DFT results

Task: estimate the r2SCAN result for Y3Cu2 (space group Cmmm).
Answer: calculated energy band gap 0.00 eV

Experiment gives AgCNO (Cmcm) an optical gap of 4.0 eV (optical).
Task: estimate the HSE06 result for AgCNO (space group Cmcm).
Answer: calculated energy band gap 3.20 eV

Q: What does r2SCAN give for TbCd3 (space group P63/mmc) (remark: 4f levels left out)?
A: The calculated energy band gap is 0.00 eV.

Q: What does HSE06 give for Ba2TmInSe5 (space group Cmc21) (remark: 4f levels left out)?
A: The calculated energy band gap is 2.08 eV.

Task: estimate the r²SCAN+rVV10 result for Y5Tl3 (space group P63/mcm).
Answer: calculated energy band gap 0.00 eV

Task: estimate the GW (G0W0@r²SCAN) result for Ga8As7P (space group F-43m) (start: r²SCAN).
Answer: calculated energy band gap 1.61 eV

Task: estimate the an optimally tuned hybrid with spin-orbit coupling result for wurtzite-derived orthorhombic ZnSnN2 (space group Pna21).
Answer: calculated energy band gap 1.34 eV

Q: What does HSE06 give for Li3MnCr2O6 (space group P-1)?
A: The calculated energy band gap is 3.49 eV.